When neutral interstitial Li (Li_{i}) in Ga2AlB5N8 [Pm, monoclinic] (cell size N_atoms = 32) is calculated with B3PW91, the calculated largest eigenvalue gap in the neighborhood of the Fermi level is 2.662 eV, the calculated energy gap between occupied and unoccupied states is 1.864 eV, the net spin magnetic moment per cell is 1 μ_B and the maximum atom-resolved spin moment is 0.092 μ_B.

When a neutral N vacancy (next to 2 Hf and 4 Ti) in Hf3ZrTi2N6 [P4/mmm] (48-atom cell, from the pure elements) is calculated with r²SCAN, the energy of formation is 3.14 eV.

We ran r²SCAN on the (110) surface of BaSiF6 [Fm-3m] (12.1 Å film) and found that its electron affinity (EA) is 1.82 eV.

We ran B1WC on Bi incorporated on the Sn sublattice (BiSn) in distrontium stannate [Cmce, orthorhombic] (1-in-4 replacement) and found that its calculated largest eigenvalue gap in the neighborhood of the Fermi level is 1.996 eV, its calculated energy gap between occupied and unoccupied states is 1.018 eV, its net spin magnetic moment per cell is 1 μ_B and its maximum atom-resolved spin moment is 0.188 μ_B. In experiments on undoped Sr2SnO4 (Cmce), the optical gap is 4.6 eV (roughly, at an unstated temperature, by optical absorption).